Simulation summary

When Cd1 Hg2 O6 Zn3 (No. 8) (+3% biaxial strain parallel to (100)) is calculated with PET-OMat-S (machine-learned potential), the cell volume per atom is 15.3 A^3/atom.
We ran DFT-PBEsol on Hf1 O8 Ti2 W1 (No. 115) (+3% biaxial strain parallel to (110)) and found that its magnetic moment per atom is 0.12 μB per atom.
When Ir3Co5 (Fmm2) (-3.6% biaxial strain in the (100) plane) is calculated with DFT-PBEsol, the first-shell Ir bond distance (max.) is 2.683 Å and the out-of-plane strain normal to (100) is 3.191 %.
We ran DFT-PBE on Ba1 O6 Sn1 Zr2 (No. 123) (remark: doubtful: it includes the strain energy of another functional's geometry) and found that its formation enthalpy is -2.79 eV atom⁻¹.
We ran SevenNet-l3i5 (machine-learned potential) on Mo1 Te2 (No. 205) (remark: doubtful: it includes the strain energy of another functional's geometry) and found that its formation enthalpy is -0.01 eV atom⁻¹. Experiment gives Mo1 Te2 (P21/m) a formation enthalpy of -84 kJ/mol (powder, 298.15 K, quoted from O'Hare and Hope).
When Mo3 Ta1 Te8 (No. 187) is calculated with vdW-DF-cx, the calculated bandgap energy is 0.00 eV.
When Mo4 S4 Se1 Te3 (No. 6) is calculated with DFT-HSE06, the calculated direct band gap is 1.515 eV.
We ran PET-MAD-S 1.6 (machine-learned potential) on Hg1 S3 Zn2 (No. 156) (-0.5% biaxial strain parallel to (0001)) and found that its cell volume per atom is 21.5 A^3/atom.
When Al1 As2 Ga1 (No. 156) (lattice parameters set to GaAlP₂ values) is calculated with DFT-PBEsol (remark: without LO-TO splitting), the ω_max(Γ) is 409 cm-1.
When KLaHf2O6 (Amm2) is calculated with DFT-PBEsol, the mh* (harmonic average over directions) is 1.369 m_0.
We ran rev-vdW-DF2 on Al1 B1 N2 (No. 51) and found that its cell volume per atom is 11.7 A^3/atom.
When Al1 Bi3 O6 (No. 146) (+1.5% biaxial strain parallel to (0001)) is calculated with DFT-PBE, the out-of-plane strain normal to (0001) is -1.696 %.
We ran PET-OMAD-S (machine-learned potential) on Au1 Pt1 (No. 187) (+1.5% biaxial strain parallel to (0001)) and found that its cell volume per atom is 16.1 A^3/atom.
When Mg2C (Fm-3m) is calculated with DFT-PBEsol, the B0 is 95 GPa. In experiments on it, the bulk modulus is 87 GPa (cubic).
When Co6 Rh1 Ru1 (No. 25) is calculated with DFT (LDA), the magnetic moment per atom is 1.11 μB per atom.
When Co1 Mn1 O6 Sn2 (No. 146) (-3.6% biaxial strain parallel to (0001)) is calculated with DFT-PBE, the density of states N(E) averaged over approximately EF ± 0.2 eV is 0.591 states/eV per atom, the spin polarisation in the vicinity of the Fermi level is 97.12 % and the max. atomic spin moment ms is 4.157 Bohr magnetons.
When a 2D slab of Al2 S1 Se1 is calculated with DFT-PBEsol, the minimum optical phonon frequency ω_min at the Γ point (imaginary modes negative) is 69.01 cm-1.
When half-Heusler YNiBi is calculated with DFT-r2SCAN, the B0 is 87 GPa.
When Cu1 Na1 Se1 (No. 129) is calculated with PET-MAD-S 1.6 (machine-learned potential), the formation enthalpy is -0.73 eV atom⁻¹.
When Ir1 Pt1 W2 (No. 25) is calculated with DFT-PBE, the minimum optical phonon frequency ω_min at the Γ point (imaginary modes negative) is 99.96 cm-1.
When RbHgF3 (Pm-3m) is calculated with DFT-PBE, the calculated bandgap energy is 0.57 eV.
When zinc-blende AlP is calculated with GFN1-xTB (tight binding) (remark: without LO-TO splitting), the ω_max(Γ) is 369 cm-1. In the lab, AlP (F-43m) shows a zone-centre TO phonon of 54.5 meV, or 440 cm⁻¹ (zincblende).
We ran DFT-PBEsol on Hf1 Nb1 Se8 Zr2 (No. 160) (under 4 GPa pressure) and found that its density of states N(E) averaged over approximately EF ± 0.4 eV is 0.425 states/eV per atom.
When Mo1 P1 (No. 194) is calculated with vdW-DF-cx, the cell volume per atom is 17.4 A^3/atom. Measurements on Mo1 P1 (P-6m2) find a volume of 14.35 Å³/atom (diffraction).
When demicheleite-(Br) (BiSBr) is calculated with PBEsol+D3, the electron effective mass m* is 0.39 m_0.
We ran DFT (LDA) on Ge1 O12 Si4 Sn1 (No. 5) (-1% biaxial strain parallel to (001)) and found that its calculated direct band gap is 3.562 eV.
We ran MACE-MPA-0+D3(BJ) (machine-learned potential) on SnSi7C8 (P3m1) (remark: without LO-TO splitting) and found that its ω_max(Γ) is 874 cm-1.
When β-Ge₃N₄ (-2.4% biaxial strain parallel to (0001)) is calculated with DFT-PBEsol, the unit-cell edge length a is 7.863 Å, the c lattice constant is 3.124 Å, the ρ_calc is 5.439 g/cc, the nearest-neighbor distance averaged over all atoms is 1.815 Å, the shortest bond length from N to its first coordination sphere is 1.807 Å and the first-shell N bond distance (max.) is 1.829 Å. Experimentally, unstrained Ge3N4 (hexagonal) has a density of 5.25 g/cm³ (powder, 298 K). Experimentally, unstrained Ge3N4 (β, P63/m) has a = 8.032, c = 3.078 Å.
When Ag1 In1 (No. 156) (+0.8% biaxial strain parallel to (0001)) is calculated with DFT-r2SCAN, the cell volume per atom is 21.1 A^3/atom.
We ran r²SCAN+D3(BJ) on SiS2-type BeBr₂ (uniaxial strain ∥ [001]: -1.5%) and found that its calculated direct band gap is 6.112 eV.
We ran DFT (LDA) on Hf1 N3 Ti1 Zr1 (No. 156) (uniaxial strain ∥ [0001]: +1%) and found that its density of states N(E) averaged over approximately EF ± 0.2 eV is 0.355 states/eV per atom.
When V3CdN (Pm-3m) is calculated with SevenNet-0 (machine-learned potential), the polycrystalline longitudinal elastic wave velocity vl is 6.343 km s⁻¹, the aggregate shear-wave velocity VS is 2.913 km s⁻¹ and the θD from elastic constants is 419.1 K.